Formula & Space group & Case & Theory & Remark & Computed VBM–CBM gap [eV] & experimental value \\
\hline
NbV$_2$CrN$_4$ & #160 & - & DFT-r2SCAN & - & 0.00 & - \\
Pd$_2$Y & #227 & - & DFT-HSE06 & - & 0.00 & - \\
Ga$_5$InAl$_2$As$_7$Sb & #6 & -0.5% uniaxial strain along [001] & DFT-HSE06 & - & 0.46 & - \\
NiSe2 & P-3m1 & - & optB86b-vdW & - & 0.00 & - \\
MnPdPtO6 & P-31c & spins ferromagnetic & PBEsol+SOC & - & 0.91 & - \\
RbCsI$_2$O$_6$ & #6 & - & LMBJ & - & 4.12 & - \\
PdMoNb$_6$ & #65 & at 3 GPa & r²SCAN-L & - & 0.00 & - \\
C6H3F5O3Se & P-1 & at 1 GPa & rVV10 & - & 3.22 & - \\
Ga$_2$Sc$_3$N$_5$ & #119 & - & DFT-HSE06 & - & 3.24 & - \\
Pd$_2$SrSi$_2$ & #129 & +1.12% shear strain between [001] and [110] & DFT-HSE06 & - & 0.00 & - \\
CaNaAuGeS4 & C2 & -4.5% biaxial strain in the (010) plane, other dimensions held & GLLB-SC & - & 3.05 & - \\
BeGePSb & #9 & - & HISS & - & 1.05 & - \\
CoAuMnGe & #216 & - & PBEsol+DMFT & - & 0.00 & - \\
AgAu7CuSn2 & Cm & - & vdW-DF3-opt2 & - & 0.00 & - \\
TiMn$_2$ZnO$_6$ & #146 & -1.5% biaxial strain in the (0001) plane & revPBE0 & - & 3.44 & - \\
Ga$_6$AsBi$_5$ & #21 & - & DFT-r2SCAN & doubtful & 0.00 & - \\
Zn$_7$MgS$_7$Se & #156 & - & optB88-vdW & - & 1.70 & - \\
rock salt YN & - & -0.5% biaxial strain in the (111) plane & DFT-HSE06 & - & 1.06 & unstrained YN (Fm-3m): band gap = 1.5 eV \\
Al$_2$Rh$_3$Mo & #123 & - & DFT-HSE06 & - & 0.00 & - \\
Pt$_3$Fe & #139 & +1.5% biaxial strain in the (001) plane, other dimensions held & HSE12s & - & 0.00 & - \\
VNbO$_4$ & #26 & - & DFT-HSE06 & doubtful & 2.38 & - \\
Pt$_2$SnZrSe$_8$ & #1 & +2% biaxial strain in the (001) plane & DFT-HSE06 & - & 1.15 & - \\
Sn$_4$MoC$_5$ & #156 & - & DFT-HSE06 & - & 0.00 & - \\
CuAg$_3$Co$_3$Ir & #115 & - & PBEsol+DMFT & - & 0.00 & - \\
ε-Bi$_2$O$_3$ & - & - & CAM-B3LYP & - & 6.09 & Bi2O3 (α, P21/c): band gap = 2.84 eV (powder) \\
RuW$_6$Ta & #123 & - & rev-vdW-DF2 & - & 0.00 & - \\
GeSi$_2$ & #164 & - & r²SCAN0 & - & 1.53 & - \\
AlZn$_7$ & #225 & - & DFT-PBEsol & - & 0.00 & - \\
Li2TiCl6 & P-31m & - & rev-vdW-DF2 & - & 2.03 & - \\
sillimanite (Al$_2$SiO$_5$) & - & - & DFT-HSE06 & - & 7.09 & band gap = 9.1 eV (single crystal, XPS valence edge plus core-level electron energy loss onset) \\
FeN$_3$O$_3$Br & #186 & at 1 GPa & DFT (LDA) & - & 1.15 & - \\
CrTi$_5$ & #65 & +3% shear strain between [001] and [010] & WC & - & 0.00 & - \\